Simulation summary

Within r²SCAN+D3, (NO)(BF4) (P212121) is found to have a shear modulus of 9 GPa and a modulus of elasticity of 25 GPa.

BeSiSe3 (Cc) was studied in DFT (r2SCAN), where its shear modulus equals 31 GPa and its modulus of elasticity equals 74 GPa.

gold thallium antimonide (Au2TlSb) (Pmc2_1) was studied in DFT (r2SCAN), where its shear modulus equals 10 GPa and its modulus of elasticity equals 26 GPa.

InSnGeTe3 (P3m1) was studied in DFT (r2SCAN), where its shear modulus equals 21 GPa and its modulus of elasticity equals 55 GPa.

Within r²SCAN+rVV10, Tl2MgSnSe4 (I-42m) is found to have a shear modulus of 16 GPa and a modulus of elasticity of 41 GPa.

intermetallic ThIrPd2 (P4/mmm) was studied in DFT-PBEsol, where its shear modulus equals 73 GPa and its modulus of elasticity equals 193 GPa.

Within DFT (r2SCAN), barium ruthenium hydride (Ba4RuH10) (Cmmm) is found to have a shear modulus of 19 GPa and a modulus of elasticity of 48 GPa.

BeGaAsTe (R3m) was studied in DFT (r2SCAN), where its shear modulus equals 44 GPa and its modulus of elasticity equals 108 GPa.

Within r²SCAN+U, Li2FeRhO4 (P2/m) is found to have a shear modulus of 66 GPa and a modulus of elasticity of 170 GPa.

KCuFe(PO4)2 (P2_1/c) was studied in r²SCAN+U, where its shear modulus equals 45 GPa and its modulus of elasticity equals 113 GPa.

Within r²SCAN+rVV10, intermetallic Ru2VIn (Fm-3m) is found to have a shear modulus of 105 GPa and a modulus of elasticity of 275 GPa.

Within DFT (r2SCAN), rubidium platinum germanide (Rb2Pt2Ge) (Immm) is found to have a shear modulus of 23 GPa and a modulus of elasticity of 58 GPa.

Within DFT-PBEsol, Cs3Bi2V2O8(AsO4) (C2/c) is found to have a shear modulus of 24 GPa and a modulus of elasticity of 59 GPa.

Within r²SCAN+rVV10, MgHgSn (F-43m) is found to have a shear modulus of 8 GPa and a modulus of elasticity of 23 GPa.

Within DFT (r2SCAN), half-Heusler ThNiSn is found to have a shear modulus of 53 GPa and a modulus of elasticity of 136 GPa.

Sr2AgCu2V3O12 (C2/c) was studied in r²SCAN+U, where its shear modulus equals 39 GPa and its modulus of elasticity equals 104 GPa.

Na4YSb3Se8 (R-3m) was studied in DFT (r2SCAN), where its shear modulus equals 25 GPa and its modulus of elasticity equals 63 GPa.

Hf4SnGe3Te4 (P-42m) was studied in DFT (r2SCAN), where its shear modulus equals 34 GPa and its modulus of elasticity equals 78 GPa.

Within DFT (r2SCAN), iron tantalum oxide (Fe7TaO12) (Cc) is found to have a shear modulus of 72 GPa and a modulus of elasticity of 192 GPa.

Cs2NdIO6 (Fm-3m) was studied in r²SCAN+rVV10, where its shear modulus equals 65 GPa and its modulus of elasticity equals 164 GPa.

Within DFT (r2SCAN), NdYO2(O2) (Cm) is found to have a shear modulus of 59 GPa and a modulus of elasticity of 156 GPa.

LiMg3Pd2AgSn3 (P3m1) was studied in r²SCAN+rVV10, where its shear modulus equals 34 GPa and its modulus of elasticity equals 89 GPa.

Li4ON2 (Imm2) was studied in DFT (r2SCAN), where its shear modulus equals 46 GPa and its modulus of elasticity equals 110 GPa.

Within DFT (r2SCAN), potassium sodium beryllium fluoride (K3NaBe2F8) (P-3m1) is found to have a shear modulus of 23 GPa and a modulus of elasticity of 57 GPa.

double perovskite Sr2YIrO6 (P2_1/c) was studied in DFT (r2SCAN), where its shear modulus equals 60 GPa and its modulus of elasticity equals 158 GPa.

In experiments on HgSe (F-43m), the shear modulus is 14.8 GPa (isotropic average of measured elastic constants). Within r²SCAN+D4, cinnabar-type mercury selenide is found to have a shear modulus of 13 GPa and a modulus of elasticity of 31 GPa.

potassium actinium telluride (KAcTe2) (Fd-3m) was studied in r²SCAN+rVV10, where its shear modulus equals 17 GPa and its modulus of elasticity equals 42 GPa.

Within DFT (r2SCAN), rubidium iridium niobium oxide (RbIrNbO6) (Cm) is found to have a shear modulus of 59 GPa and a modulus of elasticity of 148 GPa.

Within DFT (r2SCAN), AgGa2Ge2As5 (C2) is found to have a shear modulus of 38 GPa and a modulus of elasticity of 95 GPa.

Al5AsP4 (Cmc2_1) was studied in r²SCAN+rVV10, where its shear modulus equals 48 GPa and its modulus of elasticity equals 122 GPa.

Sc6SiN4 (I4/mmm) was studied in DFT-PBEsol, where its shear modulus equals 86 GPa and its modulus of elasticity equals 218 GPa.

Within DFT-PBEsol, Y4CON2 (R-3m) is found to have a shear modulus of 89 GPa and a modulus of elasticity of 221 GPa.